Computed values

MgZnS₂ (P-4m2, #115), neutral S vacancy (V_S), biaxially strained by +1.5% in the (001) plane, cell of 32 atoms by HSE06 -> calculated largest Eg near the Fermi energy 2.812 eV, calculated occupied-unoccupied gap 2.812 eV
tetragonal diiron boride (I4/mcm, #140), Ga replacing Fe (Ga_Fe), 1 of 16 replaced by MACE-MPA-0 (machine-learned potential) -> substitution energy E_sub 0.74 eV
Sc₃Ge₄ (Cmcm, #63), neutral antisite Ge on the Sc sublattice (Ge_Sc) (8-fold site), supercell of 42 atoms by PBEsol -> density of states within about 0.4 eV of the Fermi energy 0.391 states/eV per atom
Ti₃MoC₄ (C2/m, #12), (010) surface plane, 6.1 Å thick film by HSE06 -> density of states within about 0.2 eV of the Fermi energy 0.334 states/eV per atom
cadmium sulfide (CdS) (P4₂/mnm, #136), (110) surface plane, 17.5 Å thick film by r2SCAN+SOC (remark: doubtful: it includes the strain energy of another functional's geometry) -> γ_surf 1.17 J/m^2
IrCoNi4Al6 (Fmm2) by PBEsol (remark: doubtful: it relaxed to a cell whose proportions differ from the given one's by over 8%) -> density of states within about 0.4 eV of the Fermi energy 0.491 states/eV per atom
RhPd₄Zn₅ (P4/mmm, #123), Al replacing Zn (Al_Zn) (site 1 of 3), 1 of 20 replaced by HSE06 (remark: doubtful: it includes the strain energy of another functional's geometry) -> substitution energy E_sub -0.68 eV
Ti₂SiAs₃ (P-4m2, #115), Ta replacing Ti (Ta_Ti), 1 of 8 replaced by r2SCAN -> a-axis lattice constant 3.530 Å, c-axis lattice parameter 7.804 Å, ⟨d⟩ from the doped site to its 9 NNs 2.709 Å, per-atom volume change ΔV/V0 0.442 %
Ru₃Rh₃Co (R3m, #160), (11-20) surface plane, 4.0 Å thick film by PBEsol -> calculated band gap Eg 0.00 eV
CoB (I41/amd), Mn substituting for Co, 1 in 16 by PBEsol -> substitution energy E_sub 0.02 eV
MgHf2Zr (P4mm), (110) surface, 8.8 Å film by HSE06 (remark: doubtful: it includes the strain energy of another functional's geometry) -> γ_surf 1.61 J/m^2
MgZnSe₂ (Pmn2₁, #31), (100) surface plane, 8.2 Å thick film by PBEsol -> calculated band gap Eg 2.33 eV
Ca₂MnRh₃ (R-3m, #166) by r2SCAN -> density of states within about 0.4 eV of the Fermi energy 0.632 states/eV per atom, largest atomic spin magnetic moment 3.679 Bohr magnetons
MgPt₂ (I4₁/amd, #141) by HSE06 -> density of states within about 0.4 eV of the Fermi energy 0.316 states/eV per atom
D03 triiron silicide by SevenNet-0 (machine-learned potential) -> stiffness matrix element C44 101.4 GPa, νH 0.375, longitudinal wave velocity of the polycrystalline aggregate 6.041 km/s, shear sound speed (polycrystalline) 2.698 km/s, Debye temperature (elastic) 407.5 K [expt.: C44 135 GPa (single crystal, 293 K, ultrasonic), Debye temperature 501 K (from elastic constants at 0 K)]
InGa₇Se₄S₄ (Pm, #6), neutral Ga self-interstitial (Gaᵢ), relative to the pure elements, supercell of 32 atoms by optB88-vdW (remark: doubtful: it includes the strain energy of another functional's geometry) -> defect formation energy 1.80 eV